Computed values

orthorhombic Ca1 O4 Zn3 [Amm2]
functional: rigid-ion Morse (force field)
atomic volume: 13.8 Å^3/atom

trigonal Co2 Cu2 Ni1 [P3m1], uniaxial strain ε = +0.75% along [0001]
functional: EAM (force field)
atomic volume: 11.5 Å^3/atom

monoclinic ordered Hf0.6Ti0.4N [C2/m], +0.75% (100) biaxial strain
functional: DFT (PBE)
atomic volume: 11.1 Å^3/atom

alpha-Si3N4 [P31c], -1% (0001) biaxial strain
functional: DFT (PBE)
atomic volume: 10.5 Å^3/atom
lab value: unstrained Si3N4 (P31c): volume 10.49 Å³/atom (diffraction)

monoclinic ordered Sb2S1.5Se1.5 [P2/m]
functional: DFT-LDA
atomic volume: 25.0 Å^3/atom

orthorhombic ordered Hf0.5Zr0.5NbO4 [Amm2], -1% (001) biaxial strain
functional: PET-MAD-S 1.6 (machine-learned potential)
atomic volume: 10.7 Å^3/atom

tetragonal F2 Sn1 [P41212], uniaxial strain ε = +1.6% along [100]
functional: PET-OMat-S (machine-learned potential)
atomic volume: 19.5 Å^3/atom
lab value: unstrained F2 Sn1 (P212121): volume 18.11 Å³/atom (diffraction)

calcite-type InBO3
functional: r2SCAN meta-GGA
atomic volume: 10.5 Å^3/atom
lab value: volume 10.36 Å³/atom (296 K, diffraction)

trigonal Al1 Ga3 N3 Sb1 [P3m1]
functional: MACE-MPA-0 (machine-learned potential)
atomic volume: 15.4 Å^3/atom

Ba2LaCu3O7 [Pmmm], -2% uniaxial strain along [001]
functional: DFT (PBE)
atomic volume: 14.1 Å^3/atom

Ti4InAlC2 [P-6m2], +3% biaxial strain in the (0001) plane
functional: PET-OMAD-S (machine-learned potential)
atomic volume: 14.8 Å^3/atom

trigonal Hg2 Sb2 Te5 [P-3m1], ordered, space group P-3m1, 43% unlike pairs
functional: PET-MAD-S 1.6 (machine-learned potential)
atomic volume: 31.9 Å^3/atom

K4BiPO5 [Amm2]
functional: DFT (PBE)
atomic volume: 22.9 Å^3/atom

orthorhombic B1 Co1 Pd1 [Fdd2]
functional: DFT (PBE)
atomic volume: 10.8 Å^3/atom

AgCuSe [P4/nmm], +0.5% uniaxial strain along [110]
functional: PET-OMAD-S (machine-learned potential)
atomic volume: 16.8 Å^3/atom
lab value: unstrained AgCuSe (Pmmn): volume 17.57 Å³/atom (diffraction)

rhombohedral Ga1 In1 O4 Zn1 [R3m]
functional: DFT-LDA
atomic volume: 11.5 Å^3/atom